Benchmark for Se2Cl2 (P21/c)

Volume: calculated: r2SCAN+rVV10 28.74 Å³/atom; r2SCAN+D4 29.74 Å³/atom | experiment: 29.72 Å³/atom (diffraction)